Simulation summary

crystal; space group; case; method; remark; result; experimental value
RbKBrI; P4/mmm; neutral I vacancy (VI), 32 atoms per supercell, pure elements as reference; GGA-PBEsol; -; E_form 3.6 eV; -
Ti2Pd5; C2/c; -; GGA-PBEsol; -; E_f -0.6 eV/atom; -
Cr₃Al₄; I4/mmm; neutral Cr vacancy (VCr) (8-fold site), supercell of 35 atoms, under chromium-rich conditions; SevenNet-l3i5 (machine-learned potential); -; E_form 0.0 eV; -
CaCo2As2; I4/mmm; -; GGA-PBEsol; -; "mean density of states in a window of roughly ±0.2 eV centred on EF 0.568 states/eV per atom; spin polarization P close to the Fermi level 24.07 %; highest spin magnetic moment among all atomic sites 0.598 μB"; ordered moment = 0.37 μB (for Co, 10 K, saturation magnetisation)
YbMgSn; P31m; Ga substituting for Sn (next to 3 Mg and 6 Yb), 1 in 9; HSE06 hybrid DFT; 4f levels left out; "calculated widest gap in the density of states around EF 0.246 eV; calculated gap between the highest occupied and lowest unoccupied levels 0.000 eV"; -
TaMo₃; P4/nmm; Zr substituting for Ta (ZrTa), sublattice concentration 1/8; HSE06 hybrid DFT; -; mean density of states in a window of roughly ±0.4 eV centred on EF 0.342 states/eV per atom; -
(100)-oriented UCuPO surface; P4/nmm; film thickness 5.6 Å; GGA-PBEsol; -; work function 3.8 eV; -
BaSr₂InO; P4/mmm; neutral O vacancy (VO), 30 atoms per supercell, pure elements as reference; MACE-MPA-0 (machine-learned potential); -; E_form 5.9 eV; -
CuO2Br; -; (11-20) film, about 9 Å thick (on the ordered crystal's own axes), with Ni for the outermost Cu; r2SCAN meta-GGA; -; magnetization M 0.3 Bohr magnetons per atom; -
cubic perovskite BaNbO₃; -; Hf substituting for Nb (HfNb), sublattice concentration 1/8; r2SCAN meta-GGA; -; mean density of states in a window of roughly ±0.4 eV centred on EF 0.273 states/eV per atom; -
Tl2RuCl2Br4; C2/m; -; PBEsol+DMFT; -; "largest local d moment surviving at long times in the paramagnet 1.709 μB; maximum instantaneous local moment of a d shell 2.113 μB"; -
RbKScSbTe4; P2/m; -; GGA-PBEsol; doubtful; directional harmonic mean hole mass ⟨1/mh*⟩⁻¹ 0.285 m0; -